Simulation summary

Task: estimate the PBEsol+DMFT result for Se$_8$V$_9$ [P1].
Answer: theoretical bandgap 0.00 eV

Q: What does r2SCAN give for Hf$_2$O$_6$PbSr [Pmma] (Pmma order with 33% unlike pairs)?
A: The theoretical bandgap is 3.94 eV.

Task: estimate the HSE06 result for pentaniobium trisilicide [I4/mcm] (-1.2% biaxial strain in the (110) plane).
Answer: theoretical bandgap 0.00 eV
As measured, unstrained Nb5Si3 (I4/mcm) has a band gap of 0 eV (metallic, no gap).

Task: estimate the PBEsol result for AlAsIn$_3$P$_3$ [P3m1].
Answer: theoretical bandgap 0.57 eV

Task: estimate the HSE06 result for CsBrF6 [R-3m].
Answer: theoretical bandgap 5.26 eV

Q: What does HSE06 give for NiPtZn$_7$ [Fmm2]?
A: The theoretical bandgap is 0.00 eV.

Task: estimate the rVV10 result for C20H14N4 [P-1] (at 3 GPa).
Answer: theoretical bandgap 1.68 eV

Task: estimate the r2SCAN result for H$_3$Li$_3$MoO$_3$ [R3].
Answer: theoretical bandgap 3.27 eV

Task: estimate the AM05 result for AlNb$_2$TaW$_4$ [C2/m].
Answer: theoretical bandgap 0.00 eV

Q: What does RS-DDH+SOC give for Kr [Im-3m]?
A: The theoretical bandgap is 11.63 eV.
Experimentally, Kr (solid, Fm-3m) has a band gap of 11.7 eV.

Q: What does TM give for C$_{16}$H$_{11}$BrO [P1]?
A: The theoretical bandgap is 2.27 eV.

Q: What does B1WC give for FPoRb$_3$ [Pm$\bar{3}$m]?
A: The theoretical bandgap is 2.57 eV.

Task: estimate the PBEsol+DMFT result for Ca3RhCu [P21/m] (-1.6% biaxial strain in the (100) plane).
Answer: theoretical bandgap 0.00 eV

Task: estimate the M05 result for tetradymite-type Sb$_2$SeTe$_2$.
Answer: theoretical bandgap 1.09 eV
Experiment gives it a band gap of 0.34 eV (296 K, optical transmission).

Task: estimate the HSE06 result for Cu$_{13}$Pd$_2$ [P$\bar{1}$] (+3% biaxial strain in the (001) plane, other dimensions held).
Answer: theoretical bandgap 0.00 eV

Q: What does HSE06 give for Ca$_4$ClS$_2$Sb [I4/mmm]?
A: The theoretical bandgap is 2.02 eV.

Task: estimate the LDA result for Al$_5$As$_8$Ga$_3$ [Cm] (Cm order with 50% unlike pairs).
Answer: theoretical bandgap 0.92 eV

Q: What does evGW0@r2SCAN give for MgAgAlSe3 [Cm] (-3% uniaxial strain along [010])?
A: The theoretical bandgap is 2.29 eV.

Q: What does AM05 give for Fe$_2$In$_3$ [P$\bar{3}$m1] (+2% biaxial strain in the (0001) plane, other dimensions held)?
A: The theoretical bandgap is 0.00 eV.

Q: What does LDA give for Fe$_6$Ge$_4$HfSi$_2$ [P6/mmm] (remark: doubtful)?
A: The theoretical bandgap is 0.00 eV.

Task: estimate the r2SCAN result for AlCo$_2$Ti [P4/mmm] (on the lattice of TiRu2Al).
Answer: theoretical bandgap 0.00 eV

Q: What does HSE06 give for HInO$_3$Se [P$\bar{1}$]?
A: The theoretical bandgap is 3.56 eV.

Q: What does PBEsol give for Fe$_2$GeMo [Ama2]?
A: The theoretical bandgap is 0.00 eV.

Q: What does optB86b-vdW give for Cu2CdGeTe4 [P1]?
A: The theoretical bandgap is 0.00 eV.

Q: What does PBEsol give for Mn$_2$O$_6$TiZn [R3] (-0.75% biaxial strain in the (0001) plane)?
A: The theoretical bandgap is 0.43 eV.

Task: estimate the HSE06 result for Cu$_2$Se$_3$Si [Cc] (+3% biaxial strain in the (100) plane).
Answer: theoretical bandgap 1.21 eV

Q: What does TASK give for ruthenium tetraphosphide [C222$_1$]?
A: The theoretical bandgap is 1.11 eV.
When RuP4 (r, CdP4 type, P21/c) is measured, the band gap is 0.38 eV (powder, 300 to 500 K, thermal gap, twice the resistivity activation energy, resistivity vs temperature).

Q: What does BLYP give for CaPtSb$_2$ [P4/nmm]?
A: The theoretical bandgap is 0.00 eV.

Q: What does PBEsol give for SiSn [Cm] (-1% biaxial strain in the (001) plane)?
A: The theoretical bandgap is 0.00 eV.

Task: estimate the M06-SX result for In6P3BiSb2 [P3m1].
Answer: theoretical bandgap 0.00 eV

Task: estimate the v2-sregTM result for Cd$_3$HgS$_4$ [Amm2] (-1.5% biaxial strain in the (010) plane).
Answer: theoretical bandgap 0.94 eV

Task: estimate the HSE06 result for Fe2Rh8Zn2SnPb3 [I4/mmm] (+0.8% uniaxial strain along [001]).
Answer: theoretical bandgap 0.00 eV